HSE06@PBE predicts that the (11-20) face of LiGaAsI (No. 160) (slab thickness = 10.4 Å) has a calculated energy band gap of 1.70 eV. DFT-LDA gives the (11-20) face of CoAl2 (No. 164) (slab thickness = 5.5 Å) (remark: doubtful: it includes the strain energy of another functional's geometry) a γ_surf of 1.85 J/m2. r2SCAN+D4 predicts that the (100) face of SrCu2O3 (No. 59) (slab thickness = 4.0 Å) has an ionization energy of 4.46 eV. PET-MAD-S 1.6 (machine-learned potential) gives the (11-20) face of Cd2AsCl (No. 156) (slab thickness = 6.8 Å) a γ_surf of 0.26 J/m2. DFT (PBE) predicts that As substituting for O (next to 1 Hf and 2 Ru) in HfRu2IrO8 (Immm) (1 in 16) (remark: doubtful: it includes the strain energy of another functional's geometry) has an energy of substitution of 4.90 eV. PET-OMat-S (machine-learned potential) gives the (10-10) face of ReRu (No. 164) (slab thickness = 4.8 Å) a γ_surf of 2.75 J/m2. DFT (PBE) gives a (010) film of ZrSi (about 10 Å thick, with Hf for the outermost Zr) a mean nearest-neighbour (NN) spacing of 2.566 Å, an out-of-plane distance between the outermost atoms of 7.750 Å and a first-neighbor distance from a substitutional site to the film's host atoms of 2.637 Å. DFT (PBE) gives the (100) face of WIrO4 (No. 113) (slab thickness = 6.9 Å) a workfunction of 5.14 eV. As measured, In (I4/mmm) has a volume of 26.02 Å³/atom (diffraction). DFT (PBEsol) gives bcc In a V/N of 25.5 Å^3/atom. PET-OMat-S (machine-learned potential) gives NiBiP (No. 29) a V/N of 18.5 Å^3/atom. DFT (PBE) gives the (100) face of Ag3In (No. 12) (slab thickness = 5.0 Å) a workfunction of 4.36 eV. DFT-LDA predicts that the (110) surface of ZnO (F-43m) (11.3 Å film) (remark: doubtful: it includes the strain energy of another functional's geometry) has a γ_surf of 1.18 J/m2.